Simulation summary

| formula | symmetry | case | measured | functional | remark | result |
|---|---|---|---|---|---|---|
| wurtz-stannite Cu2HgSiS4 | - | Hg-site Ge, 1 out of 4 | - | DD-r²SCANH+SOC | - | calculated widest band gap in the vicinity of the Fermi level 1.790 eV; calculated energy separation between the highest filled and lowest empty states 1.790 eV |
| Rb3KH4 | Pm-3m | - | - | HSE06 | - | calculated widest band gap in the vicinity of the Fermi level 3.596 eV; calculated energy separation between the highest filled and lowest empty states 3.596 eV |
| CN | #58 | N-site B, 1 out of 16 | - | DSH | - | calculated widest band gap in the vicinity of the Fermi level 3.199 eV; calculated energy separation between the highest filled and lowest empty states 3.199 eV |
| LiAg2SbS4 | I-4 | neutral Ag-on-Sb antisite, 32-atom cell | - | LAK | - | calculated widest band gap in the vicinity of the Fermi level 0.825 eV; calculated energy separation between the highest filled and lowest empty states 0.000 eV |
| pyrite-type SiN2 | - | Si-site Se, 1 out of 16 | - | GFN1-xTB (tight binding) | - | calculated widest band gap in the vicinity of the Fermi level 4.506 eV; calculated energy separation between the highest filled and lowest empty states 4.506 eV |
| β-CuCNS | #186 | - | band gap 3.6 eV | r²SCAN | - | calculated widest band gap in the vicinity of the Fermi level 2.166 eV; calculated energy separation between the highest filled and lowest empty states 2.166 eV |
| In2GaP2As | Pm | - | - | revM06 | - | calculated widest band gap in the vicinity of the Fermi level 2.577 eV; calculated energy separation between the highest filled and lowest empty states 2.577 eV |
| kesterite Cu2ZnSnSe4 | #82 | Cu-site Zr (site 2 of 2), 1 out of 10 | undoped Cu2ZnSnSe4 (I-4): band gap 1.05 eV (single crystal, electrolyte electroreflectance) | HSE06 | - | calculated widest band gap in the vicinity of the Fermi level 0.488 eV; calculated energy separation between the highest filled and lowest empty states 0.000 eV |
| calcium copper zinc phosphide (Ca3Cu2Zn2P4) | #164 | - | - | HISS | - | calculated widest band gap in the vicinity of the Fermi level 1.022 eV; calculated energy separation between the highest filled and lowest empty states 1.022 eV |
| ordered Mg0.4Zn0.6S | #44 | S-site Se (next to 3 Mg and 1 Zn), 1 out of 15 | - | HSE06 | - | calculated widest band gap in the vicinity of the Fermi level 3.587 eV; calculated energy separation between the highest filled and lowest empty states 3.587 eV |
| Ge2Si7C | Imm2 | Sn substituting for Ge (next to 2 C and 2 Si), 25% Sn | - | HISS | - | calculated widest band gap in the vicinity of the Fermi level 0.495 eV; calculated energy separation between the highest filled and lowest empty states 0.495 eV |
| In4Al3P3As4 | #1 | neutral P vacancy (site 3 of 3), 42-atom supercell | - | MVS | - | calculated widest band gap in the vicinity of the Fermi level 0.440 eV; calculated energy separation between the highest filled and lowest empty states 0.000 eV |
| Ca2NiTe4O10Cl2 | #2 | - | - | DD-RSH-CAM | - | calculated widest band gap in the vicinity of the Fermi level 5.556 eV; calculated energy separation between the highest filled and lowest empty states 5.556 eV; maximum local spin moment 1.840 μ_B |
| calcium tin oxide (Ca2SnO4) | #55 | Sn-site Si, 1 out of 4 | undoped Ca2SnO4 (Pbam): band gap 5.05 eV | HISS | - | calculated widest band gap in the vicinity of the Fermi level 5.414 eV; calculated energy separation between the highest filled and lowest empty states 5.414 eV |
| Cs2TeO2F4 | #12 | neutral Cs vacancy, 36-atom supercell | - | HSE06 | - | calculated widest band gap in the vicinity of the Fermi level 4.668 eV; calculated energy separation between the highest filled and lowest empty states 0.105 eV; total spin moment per cell 1 μ_B; maximum local spin moment 0.303 μ_B |
| rocksalt YN | - | Y-site Pt, 1 out of 16 | undoped YN (Fm-3m): band gap 1.5 eV | r²SCAN | doubtful | calculated widest band gap in the vicinity of the Fermi level 0.251 eV |
| cesium strontium cadmium arsenide (Cs2SrCdAs2) | #115 | Cs-site Rb, 1 out of 8 | - | r²SCAN+D3(BJ) | - | calculated widest band gap in the vicinity of the Fermi level 1.031 eV; calculated energy separation between the highest filled and lowest empty states 1.031 eV |
| beryllium oxide (BeO) | #136 | - | BeO (wurtzite, P63mc): band gap 10.5 eV (approximate value) | HSE06 | - | calculated widest band gap in the vicinity of the Fermi level 9.176 eV; calculated energy separation between the highest filled and lowest empty states 9.176 eV |
| Mg2SiO4 | #227 | - | Mg2SiO4 (Pnma): optical gap 8.4 eV (optical absorption and reflectivity) | HSE06 | - | calculated widest band gap in the vicinity of the Fermi level 7.001 eV; calculated energy separation between the highest filled and lowest empty states 7.001 eV |
| SrBPO5 | #152 | - | - | HISS | - | calculated widest band gap in the vicinity of the Fermi level 8.483 eV; calculated energy separation between the highest filled and lowest empty states 8.483 eV |
| wolframite NiWO4 | - | O-site C (next to 2 Ni and 1 W), 1 out of 16 | undoped NiWO4 (wolframite, P2/c): band gap 2.97 eV | HSE06 | not the ground state | calculated widest band gap in the vicinity of the Fermi level 1.501 eV; calculated energy separation between the highest filled and lowest empty states 1.501 eV; total spin moment per cell 8 μ_B; maximum local spin moment 1.761 μ_B |
| ordered In0.5Ga0.5N | #9 | In-site Cd (site 1 of 2), 1 out of 12 | In0.5Ga0.5N (alloy, wurtzite, P63mc): band gap 1.75 eV (film, 295 K, optical absorption) | DD-r²SCANH | - | calculated widest band gap in the vicinity of the Fermi level 1.076 eV; maximum local spin moment 0.175 μ_B |
| K2NiF4-type Ca2SiO4 | #139 | Ca-site Pd, 1 out of 10 | - | HSE06 | - | calculated widest band gap in the vicinity of the Fermi level 3.009 eV; calculated energy separation between the highest filled and lowest empty states 2.646 eV; total spin moment per cell 2 μ_B; maximum local spin moment 1.380 μ_B |
| wurtzite BP | P63mc | - | BP (F-43m): band gap 2.0 eV (298 K) | WC | - | calculated widest band gap in the vicinity of the Fermi level 0.894 eV; calculated energy separation between the highest filled and lowest empty states 0.894 eV |